Sr4HfCoO8 (space group No. 65) was studied in r²SCAN0, where its calculated widest DOS gap near the Fermi level EF equals 3.628 eV, its calculated HOMO-LUMO gap equals 3.628 eV and its maximum local spin moment equals 1.168 μB.
Within BEEF-vdW, neutral v(Ni) in CaFe2Ni3 (space group No. 191) (36-atom cell) is found to have a density of electronic states g(E) within roughly 0.4 eV on either side of the Fermi level of 0.823 states/eV per atom, a spin polarisation of the electronic states near the Fermi level of -63.48 %, a total magnetization of the cell of 41.81 μB and a maximum local spin moment of 2.773 μB.
Within PBEsol+DMFT, Hg substituting for Al in FeCoAl2 (space group P4/mmm) (under +2.25% of biaxial strain in the (001) plane, 25% Hg) is found to have a max. long-lived d moment (PM state) of 0.969 μB and a largest instantaneous d-shell moment m_inst of 1.889 μB.
Neutral Va(C) (site 3 of 5) in V2WTa2C5 (space group No. 160) (40-atom cell) was studied in HSE06 (remark: doubtful: the cells may differ in a second way, such as a distortion that only some of them made, so their differences needn't come from the stated change), where its density of electronic states g(E) within roughly 0.4 eV on either side of the Fermi level equals 0.334 states/eV per atom.
Cl(Se) (next to 3 Cu and 1 Ge) in orthorhombic copper germanium selenide (1 in 15) was studied in HSE06, where its density of electronic states g(E) within roughly 0.4 eV on either side of the Fermi level equals 0.214 states/eV per atom.
The (010) surface of Ag2CdSiS3Te (space group Cm) (7.9 Å film) was studied in HSE06, where its surface energy per unit area equals 0.28 J/m2.
As(Se) (site 2 of 5) in In7GaTe3Se5 (space group No. 156) (1 in 15) was studied in rVV10, where its calculated HOMO-LUMO gap equals 0.000 eV.
S(Br) in PtBr2I2 (space group No. 12) (1 in 10) was studied in HSE06+D3(BJ), where its calculated widest DOS gap near the Fermi level EF equals 0.681 eV, its calculated HOMO-LUMO gap equals 0.681 eV, its total magnetization of the cell equals 1 μB and its maximum local spin moment equals 0.611 μB.
Within PBEsol, LaPtInGa2 (space group No. 129) is found to have a min. optical phonon freq. at Γ (imag. as negative) of 47.33 cm^-1.
Within r²SCAN+SOC, the (100) surface of LiLaSn2 (space group Cmcm) (11.3 Å film) (remark: doubtful: it includes the strain energy of another functional's geometry) is found to have a surface energy per unit area of 0.81 J/m2.
The (010) facet of R-niobium(V) oxide (7.6 Å film) was studied in HSE06, where its average nearest-neighbor distance equals 1.820 Å, its vertical distance between the film's topmost and bottommost nuclei equals 6.073 Å and its minimum nearest-neighbour distance equals 1.775 Å.
Within r²SCAN+D3(BJ)-ATM, Ta(Ge) in cadmium germanium phosphide chalcopyrite (1 in 8) is found to have a calculated HOMO-LUMO gap of 0.198 eV.
The (110) facet of lithium hexafluorophosphate (LiPF6) (space group No. 225) (12.9 Å film) was studied in HSE06, where its ionization energy equals 10.93 eV.
Within HSE12+SOC, the (010) facet of Ag3AuS2 (space group No. 72) (6.3 Å film) is found to have an electron affinity (EA) of 2.70 eV.
The (100) facet of Mg2AgGaSe4 (space group No. 121) (6.0 Å film) was studied in PBEsol, where its ionization energy equals 5.75 eV.
HfNbPt2Ge2 (space group Pmn21) was studied in HSE06, where its density of electronic states g(E) within roughly 0.4 eV on either side of the Fermi level equals 0.346 states/eV per atom.
MgSi2O5 (space group Cmcm) was studied in SevenNet-l3i5+D3(BJ) (machine-learned potential), where its min. optical phonon freq. at Γ (imag. as negative) equals 150.5 cm^-1.
In experiments on bulk CuInS2 (chalcopyrite, I-42d), the band gap is 1.6 eV (single crystal, optical absorption). Within HSE06, the (010) facet of copper indium sulfide (CuInS2) (space group No. 33) (15.5 Å film) is found to have a calculated lowest direct band-gap energy E_dir of 1.666 eV.
The (11-20) surface of InGa4AsSb4 (space group R3m) (4.3 Å film) was studied in PET-OMat-S (machine-learned potential), where its surface energy per unit area equals 0.33 J/m2.
La2PtAuZn4 (space group Amm2) was studied in HSE06, where its density of electronic states g(E) within roughly 0.4 eV on either side of the Fermi level equals 0.470 states/eV per atom.
Within HSE06, Rh(Pt) in MnP-type platinum silicide (25% Rh) is found to have a density of electronic states g(E) within roughly 0.4 eV on either side of the Fermi level of 0.181 states/eV per atom.
Cr8Co (space group No. 12) was studied in PBEsol, where its volume per atom equals 11.1 Å³ per atom.
A (100) surface slab of Rb2CdF2Cl2 (about 9 Å thick (on the ordered crystal's own axes)) was studied in r2SCAN, where its electron affinity (EA) equals 1.95 eV.
ordered Ba0.5Sr0.5Ge (space group No. 26) was studied in HSE06, where its density of electronic states g(E) within roughly 0.2 eV on either side of the Fermi level equals 0.212 states/eV per atom.
Within PBEsol, Sn2Ge3Se4Te (space group No. 8) is found to have a modulus of rigidity (Hill average) of 25.90 GPa, an E_VRH of 64.65 GPa, a Poisson's ratio (Hill) of 0.248, a vL (polycrystal) of 3.576 km s⁻¹, a polycrystalline transverse sound velocity of 2.070 km s⁻¹ and a ΘD (elastic) of 234.9 K.
A (110) surface slab of CsSnS3 (about 7 Å thick, with Te for the outermost S) was studied in PBEsol, where its calculated lowest direct band-gap energy E_dir equals 1.585 eV.
Within r2SCAN, a neutral Al-on-La antisite in La2Zn3InAl4 (space group P-4m2) (30-atom cell) is found to have a mean radial displacement of the defect's first coordination shell (positive outward) of -0.067 Å and a largest displacement magnitude among host-lattice atoms of 2.000 Å.
Within MACE-MPA-0 (machine-learned potential), the (110) facet of Ti2Fe (space group No. 139) (6.3 Å film) is found to have a surface energy per unit area of 1.93 J/m2.
Within r2SCAN, Bi(Hg) in tiemannite (mercuric selenide) (1 in 16) is found to have a substitution energy of 0.67 eV.
Neutral O(i) in Pt7Ni (space group No. 225) (32-atom cell) was studied in r2SCAN (remark: doubtful: the cells may be in different spin or electronic states, so their differences needn't come from the stated change), where its density of electronic states g(E) within roughly 0.4 eV on either side of the Fermi level equals 1.085 states/eV per atom, its spin polarisation of the electronic states near the Fermi level equals -17.11 %, its total magnetization of the cell equals 8.472 μB and its maximum local spin moment equals 1.234 μB.
Within PET-MAD-S 1.6+D3(BJ) (machine-learned potential), Y2CBr2 (space group No. 12) is found to have a volume per atom of 23.6 Å³ per atom.
The (11-20) facet of InGa4PAs4 (space group No. 160) (8.1 Å film) was studied in r²SCAN+D3(BJ)-ATM, where its calculated lowest direct band-gap energy E_dir equals 1.623 eV.